Calculated properties

Crystal	Symmetry	observed	Functional	Remark	Volume [Å³ per atom]
CuBr2	C2/m	volume 25.58 Å³/atom (293 K, diffraction)	rev-vdW-DF2	has imaginary modes; open d shells are described poorly without a U	25
NbZn16	Cmcm	-	rev-vdW-DF2	-	15
vanadium phosphide (V5P3)	P6_3/mcm	-	rev-vdW-DF2	-	12
vanadium boride (V3B2)	P4/mbm	volume 10.02 Å³/atom (diffraction)	rev-vdW-DF2	-	10
scandium phosphide (Sc3P)	Pnma	-	rev-vdW-DF2	-	20
Co2P	Pnma	volume 10.92 Å³/atom (diffraction)	rev-vdW-DF2	a lower electronic state may exist	10
CaF2-type Al2Pt	-	volume 17.20 Å³/atom (diffraction)	rev-vdW-DF2	-	17
tantalum chloride (TaCl4)	C2/m	volume 24.57 Å³/atom (diffraction)	rev-vdW-DF2	-	25